Calculated properties

DFT-PBE gives alpha-GeSe (Pnma) a calculated min. direct gap of 0.891 eV. Experimentally, it has a smallest direct gap of 1.21 eV (orthorhombic layered, 300 K, photoreflectance).
LDA (VWN) predicts that a sheet of PbBr2 (P63mc) (3 layers) has a calculated min. direct gap of 2.452 eV. In the lab, bulk PbBr2 (Pnma) shows a band gap of 4.23 eV (from exciton spectrum).
revPBE predicts that TiGeO$_4$ (Cmmm) has a calculated min. direct gap of 1.261 eV.
WC gives the (10$\bar{1}$0) facet of SiO$_2$ (R32) (9.3 Å film) a calculated min. direct gap of 4.361 eV. In the lab, bulk SiO2 (P42/mnm) shows an optical gap of 8.75 eV (single crystal, 290 K, optical absorption threshold).